AlB2-type chromium diboride (P6/mmm) (+1.5% equibiaxial strain in (0001)) was studied in r²SCAN (remark: doubtful), where its volume equals 8.0 Å³/atom. When unstrained CrB2 (P6/mmm) is measured, the volume is 7.82 Å³/atom (diffraction).